Calculated properties

Within HSE06 hybrid DFT, Mg2NiO3 in Immm is found to have a net magnetization of 0.00 μ_B/atom.

Ir5Ni in Cmmm, No. 65 was studied in DFT-LDA, where its density of states within about 0.2 eV of the Fermi energy equals 1.261 states/eV per atom.

Within r2SCAN meta-GGA, Lu2Si2O7 in C2/m, No. 12 (+3.38% shear strain between [001] and [010]) is found to have an average electron effective mass of 0.48 mₑ.

MgCo4In3 in P4/mmm, No. 123 was studied in HSE06 hybrid DFT, where its calculated energy gap equals 0.00 eV.

Within SCAN, MgV2O4 in I4_1/amd, No. 141 (at 2.5 GPa) is found to have a largest atomic spin magnetic moment of 1.749 Bohr magnetons. Experiment gives MgV2O4 (I41/amd) at ambient pressure an ordered moment of 0.7 μB (for V, neutron diffraction).

Mg3Cd2HgTe6 in Cm, No. 8 (+1.5% uniaxial strain along [100]) was studied in HSE06 hybrid DFT, where its lattice constant a equals 17.29 Å, its lattice constant b equals 4.593 Å, its unit-cell parameter c equals 10.89 Å, its density equals 5.041 g/cc, its mean NN distance equals 2.812 Å and its minimum distance from Te to its nearest neighbors equals 2.794 Å.

Within r2SCAN+D3(BJ), C4H11NO2 in P2_1/c, No. 14 (at 4.5 GPa) (remark: doubtful: two programs disagree under rVV10) is found to have an average electron effective mass of 1.17 mₑ.

Mn3P in I-4 (+1.6% uniaxial strain along [001], other dimensions held) was studied in r2SCAN meta-GGA, where its net magnetization equals 2.38 μ_B/atom.